Simulation summary

TM predicts that Al3Ga2Hf (#115) has an average DOS within approximately ±0.2 eV of the Fermi level of 0.375 states/eV per atom. DFT-PBEsol predicts that CaCu2Pb2Sc (#164) (+1.5% biaxial strain in the (0001) plane) has an average DOS within approximately ±0.2 eV of the Fermi level of 0.471 states/eV per atom and an average in-plane normal stress (+ tensile, − compressive) of 1.829 GPa. optB88-vdW gives SrCuO2 (Cmcm) an average DOS within approximately ±0.2 eV of the Fermi level of 0.178 states/eV per atom. DFT-PBEsol gives Cr3V (#71) an average DOS within approximately ±0.2 eV of the Fermi level of 0.535 states/eV per atom, an average v_F of 5.370 10⁵ m/s, a VRH shear modulus G of 112.0 GPa, a VRH Young's modulus of 294.1 GPa, a VRH Poisson's ratio of 0.312 and a polycrystalline longitudinal elastic wave velocity v_l of 7.420 km s⁻¹. DFT-PBEsol predicts that Al2GaPSb2 (#156) (on the lattice of GaAl2PAs2) has an average DOS within approximately ±0.2 eV of the Fermi level of 0.078 states/eV per atom. optB88-vdW predicts that Au2LaP2Sr (#164) (-3.6% uniaxial strain along [11-20]) has an average DOS within approximately ±0.2 eV of the Fermi level of 0.367 states/eV per atom. r2SCAN+SOC gives AlRu3Sc2 (#65) an average DOS within approximately ±0.2 eV of the Fermi level of 0.831 states/eV per atom. BEEF-vdW predicts that AlBiGa2P2 (#44) has an average DOS within approximately ±0.2 eV of the Fermi level of 0.024 states/eV per atom. DFT-PBEsol gives MgSe2Sn (#166) (at 2 GPa) an average DOS within approximately ±0.2 eV of the Fermi level of 0.035 states/eV per atom. AM05 gives TaNbMo2P4 (Amm2) an average DOS within approximately ±0.2 eV of the Fermi level of 0.442 states/eV per atom. DFT (LDA) gives ZrWFe2 (P4/mmm) an average DOS within approximately ±0.2 eV of the Fermi level of 0.932 states/eV per atom, an average v_F of 2.823 10⁵ m/s, a spin polarisation of the electronic states near the Fermi level of 49.46 % and a largest on-site spin moment of 1.030 μB. MS-B86bl gives BPt2 (#58) an average DOS within approximately ±0.2 eV of the Fermi level of 0.272 states/eV per atom. rVV10 gives Se4Sn3 (#12) an average DOS within approximately ±0.2 eV of the Fermi level of 0.410 states/eV per atom. DFT (LDA) gives AsHf2Zr2 (#164) an average DOS within approximately ±0.2 eV of the Fermi level of 0.794 states/eV per atom. hybrid DFT (HSE06) predicts that CuRhTi4 (#123) has an average DOS within approximately ±0.2 eV of the Fermi level of 0.386 states/eV per atom. DFT-PBEsol predicts that CN3Ti3V (#160) has an average DOS within approximately ±0.2 eV of the Fermi level of 0.413 states/eV per atom, a VRH shear modulus G of 209.5 GPa, a VRH Young's modulus of 510.7 GPa, an elastic stiffness c11 of 573.5 GPa, an elastic stiffness c12 of 158.6 GPa and an elastic stiffness c13 of 177.0 GPa. DFT (r2SCAN) gives Heusler Co2GeMn (+1.6% uniaxial strain along [111], other dimensions held) an average DOS within approximately ±0.2 eV of the Fermi level of 0.335 states/eV per atom, an average v_F of 5.258 10⁵ m/s, a spin polarisation of the electronic states near the Fermi level of 73.31 %, a largest on-site spin moment of 3.272 μB, a total energy per atom referenced to zero strain of 3.522 meV/atom and a uniaxial normal stress (compression negative) of 5.926 GPa. In experiments on unstrained Co2GeMn (Fm-3m), the ordered moment is 3.25 μB (for Mn, XMCD). hybrid DFT (HSE06) gives AgAu2BaGa (#119) an average DOS within approximately ±0.2 eV of the Fermi level of 0.357 states/eV per atom. hybrid DFT (HSE06) gives MgYCu2Si2 (P-3m1) an average DOS within approximately ±0.2 eV of the Fermi level of 0.300 states/eV per atom. BLYP predicts that MgCrO2 (P4/mmm) (remark: not the ground state) has an average DOS within approximately ±0.2 eV of the Fermi level of 0.287 states/eV per atom, an average v_F of 4.266 10⁵ m/s, a spin polarisation of the electronic states near the Fermi level of 56.85 % and a largest on-site spin moment of 3.499 μB. DFT (LDA) gives AsK (#63) an average DOS within approximately ±0.2 eV of the Fermi level of 0.324 states/eV per atom. DFT-PBEsol gives FeSbV (#194) an average DOS within approximately ±0.2 eV of the Fermi level of 1.389 states/eV per atom. DFT (r2SCAN) gives AgCu2Sn (#119) an average DOS within approximately ±0.2 eV of the Fermi level of 0.254 states/eV per atom, an average v_F of 10.22 10⁵ m/s, an isotropically averaged Drude plasma energy of 7.448 eV, a free-carrier plasma energy in the ab plane of 7.575 eV, a c-axis Drude plasma frequency of 7.186 eV and a bulk resistivity × MFP, directional mean of 10.64 10⁻¹⁶ Ω m². TM gives In3Sc2Sr (#123) (on the lattice of CaSc2In3) an average DOS within approximately ±0.2 eV of the Fermi level of 0.677 states/eV per atom.